r2SCAN run on Sc2IrSn in P4/mmm finished: DOS near E_F (about ±0.2 eV) = 0.540 states/eV per atom, direction-averaged ω_p = 3.958 eV, bare in-plane plasma frequency ω_p,ab = 3.656 eV, Drude ħω_p (c-axis component) = 4.503 eV, orientationally averaged ρλ figure of merit = 15.80 10⁻¹⁶ Ω m², basal-plane ρλ = 18.00 10⁻¹⁶ Ω m²
HSE06 run on AgCuSi in P-6m2 finished: DOS near E_F (about ±0.2 eV) = 0.227 states/eV per atom, average electron speed at the Fermi level = 9.722 10⁵ m/s, shear modulus (VRH average) = 16.28 GPa, Young's modulus (Voigt–Reuss–Hill average) = 46.46 GPa, second-order elastic constant C11 = 178.3 GPa, second-order elastic constant C12 = 93.43 GPa
r2SCAN+rVV10 run on ScCo2Sn in Fm-3m finished: DOS near E_F (about ±0.2 eV) = 0.413 states/eV per atom, average electron speed at the Fermi level = 4.343 10⁵ m/s, degree of spin polarisation around E_F = 29.43 %, maximum spin magnetic moment on a single atom = 0.877 Bohr magnetons [measured: ordered moment 0.55 μB (for Co, magnetization at 5 K)]
HISS run on Co2Al2Si in P-3m1, -2% uniaxial strain along [0001] finished: DOS near E_F (about ±0.2 eV) = 0.395 states/eV per atom, E_strain = 4.271 meV/atom, uniaxial stress (tension positive) = -5.836 GPa
r2SCAN run on Ag2GaAl2 in P-3m1 finished: DOS near E_F (about ±0.2 eV) = 0.335 states/eV per atom, direction-averaged ω_p = 6.865 eV, bare in-plane plasma frequency ω_p,ab = 7.188 eV, Drude ħω_p (c-axis component) = 6.168 eV, orientationally averaged ρλ figure of merit = 11.05 10⁻¹⁶ Ω m², basal-plane ρλ = 10.31 10⁻¹⁶ Ω m²
TPSS run on Ba2TiTaO6 in Fm-3m finished: DOS near E_F (about ±0.2 eV) = 0.228 states/eV per atom
HSEsol run on CaLiAl in P-62m (remark: doubtful) finished: DOS near E_F (about ±0.2 eV) = 0.794 states/eV per atom
r2SCAN+D3(BJ)-ATM run on Cu2In in R3m (remark: doubtful) finished: DOS near E_F (about ±0.2 eV) = 0.320 states/eV per atom, average electron speed at the Fermi level = 9.076 10⁵ m/s
PBEsol run on ordered Ga1.5Al0.5NSb in P3m1 (remark: doubtful: it relaxed to a cell whose proportions differ from the given one's by over 8%) finished: DOS near E_F (about ±0.2 eV) = 0.372 states/eV per atom
PBEsol run on Sc2HfGa5 in I4mm finished: DOS near E_F (about ±0.2 eV) = 0.486 states/eV per atom, shear modulus (VRH average) = 38.07 GPa, Young's modulus (Voigt–Reuss–Hill average) = 101.0 GPa, second-order elastic constant C11 = 138.4 GPa, second-order elastic constant C12 = 79.97 GPa, second-order elastic constant C13 = 66.52 GPa
PBEsol run on PrNi2SiGe in Cmcm (remark: not the ground state) finished: DOS near E_F (about ±0.2 eV) = 1.716 states/eV per atom, degree of spin polarisation around E_F = 57.46 %, maximum spin magnetic moment on a single atom = 1.885 Bohr magnetons
LDA run on AgPtNiZn in I-4m2 finished: DOS near E_F (about ±0.2 eV) = 0.599 states/eV per atom, average electron speed at the Fermi level = 5.003 10⁵ m/s
SG4 run on ordered Sn0.25Si0.75 in Cmcm, (001)-plane biaxial strain: -1% finished: DOS near E_F (about ±0.2 eV) = 0.201 states/eV per atom, E_strain = 2.079 meV/atom, average in-plane stress (tensile positive) = -1.515 GPa
AM05 run on TiRu2RhAl2 in Cmmm, uniaxial strain ε = +2.4% along [010] finished: DOS near E_F (about ±0.2 eV) = 0.423 states/eV per atom
SCAN run on HfCuSn in F-43m finished: DOS near E_F (about ±0.2 eV) = 0.459 states/eV per atom, average electron speed at the Fermi level = 6.103 10⁵ m/s
r2SCAN run on Co3Ge in Pm-3m (remark: doubtful) finished: DOS near E_F (about ±0.2 eV) = 0.995 states/eV per atom, average electron speed at the Fermi level = 3.102 10⁵ m/s, degree of spin polarisation around E_F = -56.68 %
r2SCAN+SOC run on Ta3Sn in Pm-3n, (001)-plane biaxial strain: -2.4% finished: DOS near E_F (about ±0.2 eV) = 0.966 states/eV per atom, E_strain = 22.82 meV/atom, average in-plane stress (tensile positive) = -9.191 GPa
r2SCAN run on ordered Zr0.5Ti0.5Fe in P4/mmm finished: DOS near E_F (about ±0.2 eV) = 0.250 states/eV per atom
r2SCAN run on NiB4 in R-3m, +2% biaxial strain in the (0001) plane, other dimensions held finished: DOS near E_F (about ±0.2 eV) = 0.168 states/eV per atom, E_strain = 9.324 meV/atom, average in-plane stress (tensile positive) = 9.830 GPa
BEEF-vdW run on Zr2CN in P6_3/mmc, cell parameters taken from Nb2CN finished: DOS near E_F (about ±0.2 eV) = 0.346 states/eV per atom
WC run on ScAgAlSn in Pmmm finished: DOS near E_F (about ±0.2 eV) = 0.342 states/eV per atom, average electron speed at the Fermi level = 7.325 10⁵ m/s
v2-sregTM run on Ca4GaSn in P4/mmm finished: DOS near E_F (about ±0.2 eV) = 1.024 states/eV per atom
OFR2 run on CaC2-type yttrium dicarbide finished: DOS near E_F (about ±0.2 eV) = 0.254 states/eV per atom, average electron speed at the Fermi level = 9.376 10⁵ m/s
r2SCAN+rVV10 run on CoPdP in P4/nmm finished: DOS near E_F (about ±0.2 eV) = 0.246 states/eV per atom
PBEsol run on ZrVAs in I4/mmm finished: DOS near E_F (about ±0.2 eV) = 0.660 states/eV per atom, shear modulus (VRH average) = 72.79 GPa, Young's modulus (Voigt–Reuss–Hill average) = 190.9 GPa, second-order elastic constant C11 = 210.4 GPa, second-order elastic constant C12 = 155.3 GPa, second-order elastic constant C13 = 128.3 GPa
PBEsol run on Ti3AuN in Pm-3m finished: DOS near E_F (about ±0.2 eV) = 0.993 states/eV per atom, degree of spin polarisation around E_F = 19.97 %, shear modulus (VRH average) = 76.85 GPa, Young's modulus (Voigt–Reuss–Hill average) = 204.2 GPa, second-order elastic constant C11 = 331.9 GPa, second-order elastic constant C12 = 131.7 GPa
HSE06 run on Zr2MoPt in Fm-3m finished: DOS near E_F (about ±0.2 eV) = 0.330 states/eV per atom, average electron speed at the Fermi level = 4.675 10⁵ m/s, shear modulus (VRH average) = 84.84 GPa, Young's modulus (Voigt–Reuss–Hill average) = 220.1 GPa, second-order elastic constant C11 = 324.4 GPa, second-order elastic constant C12 = 108.8 GPa
optB88-vdW run on La2PtCuC in P4/mmm, cell parameters taken from La2CoCuC finished: DOS near E_F (about ±0.2 eV) = 0.728 states/eV per atom
HSE12s run on Ta3In in P4/mmm, uniaxial strain ε = +2.4% along [001] finished: DOS near E_F (about ±0.2 eV) = 0.423 states/eV per atom, average electron speed at the Fermi level = 4.808 10⁵ m/s
optB88-vdW run on CoAl7 in P2/m finished: DOS near E_F (about ±0.2 eV) = 0.448 states/eV per atom
r2SCAN run on MgSbS in Pmn21 finished: DOS near E_F (about ±0.2 eV) = 0.266 states/eV per atom, direction-averaged ω_p = 3.690 eV, orientationally averaged ρλ figure of merit = 27.08 10⁻¹⁶ Ω m²
OFR2 run on SbRh3 in Pm-3m finished: DOS near E_F (about ±0.2 eV) = 0.534 states/eV per atom, average electron speed at the Fermi level = 3.352 10⁵ m/s